formula, symmetry, method, result, lab value
BaTh2FeAs6, P21/m, r2SCAN, average volume per atom 24.6 Å3/atom, -
Nb3Mn2FeB3, "Cmcm, orthorhombic", r2SCAN, average volume per atom 12.1 Å3/atom, -
La3(CN2)4Br, P21/m, r2SCAN+rVV10, B0 88 GPa, -
Eu(OH)Cl, "P3m1, trigonal", PBE, calculated smallest direct gap 0.24 eV, -
NaBa2IO6, P21, PBE, calculated smallest direct gap 2.58 eV, -
CeLuPaO6, Cmcm, HSE06, average volume per atom 12.7 Å3/atom, -
CdFeIn2Cl4, "I-4, tetragonal", r2SCAN+rVV10, average volume per atom 25.0 Å3/atom, -
K3CuS2, "R-3c, rhombohedral", HSEsol, average volume per atom 29.7 Å3/atom, -
Pb2CdF6, P-62m, r2SCAN, average volume per atom 14.0 Å3/atom, -
metamunirite (NaVO3), -, r2SCAN, average volume per atom 13.7 Å3/atom, volume = 13.85 Å³/atom (diffraction)
MgTiSn, "P4/nmm, tetragonal", r2SCAN, site magnetic moment (max.) 0.99 Bohr magnetons; saturation magnetisation μ_0M_s 0.00 T; absolute value of the spin polarization at EF 0.0 %; FM stabilisation energy against the most favourable competing order -4 meV per magnetic atom, -
Ca2FeGaO5, "Ima2, orthorhombic", r2SCAN+rVV10, site magnetic moment (max.) 3.75 Bohr magnetons; saturation magnetisation μ_0M_s 0.00 T; FM stabilisation energy against the most favourable competing order -228 meV per magnetic atom, -